Simulation summary

Calculations on TiWC2 (P63/mmc) (pH: 1) with a Pourbaix diagram (r2SCAN, with tabulated energies of ions and oxides) yield a ΔG$_{pbx}$ (pH 1, 0.3 V) of 1.68 eV/atom, an atomic fraction lost to dissolution or gas evolution at pH 1 and 0.3 V (excluding O and H) of 75 % and a volume ratio of oxygen-containing solid products to the parent phase at pH 1 and 0.3 V of 1.3.